DFT results

With DFT (PBEsol), we obtain for Sn4CGe3 (#156) a volume per atom of 25.1 Å³/atom.
Calculations on InCrFBrCl (#25) (ferromagnetic) with DFT (PBEsol) yield a volume per atom of 21.2 Å³/atom.
Calculations on CaFeSi2 (calcium iron silicide) (#63) with DFT (PBEsol) yield a volume per atom of 16.6 Å³/atom.
Calculations on PbAl2S4 (lead aluminum sulfide) (#97) with hybrid DFT (HSE06) yield a volume per atom of 23.2 Å³/atom.
Calculations on intermetallic SrCaMgAl7 (#115) (4 GPa) with DFT (r2SCAN) yield a volume per atom of 20.8 Å³/atom.
Calculations on CsCuBr3 (I4/mmm) (+2.4% uniaxial strain along [001]) with DFT (PBEsol) yield a volume per atom of 29.7 Å³/atom. Measurements on unstrained CsCuBr3 (C2221) find a volume of 30.98 Å³/atom (diffraction).
With MACE-MPA-0 (machine-learned potential), we obtain for high cristobalite (silica) (under uniaxial strain of +1.5% in the [111] direction) a volume per atom of 17.4 Å³/atom. As measured, unstrained SiO2 (Fd-3m) has a volume of 15.04 Å³/atom (diffraction).
Calculations on Y2RePt3Si4 (P-4m2) with hybrid DFT (HSE06) yield a volume per atom of 17.0 Å³/atom.
Calculations on intermetallic Fe5Al3 (#65) with DFT (LDA) yield a volume per atom of 10.8 Å³/atom.
With DFT (PBEsol), we obtain for MgY2Zn2Cd2 (P1) a volume per atom of 21.4 Å³/atom.
Calculations on intermetallic CrGa (#221) with DFT (r2SCAN) yield a volume per atom of 14.7 Å³/atom. Measurements on CrGa (R-3m) find a volume of 13.78 Å³/atom (diffraction).
With DFT (r2SCAN), we obtain for CuAuAl2Se4 (I-4) (at 1 GPa) a volume per atom of 22.5 Å³/atom.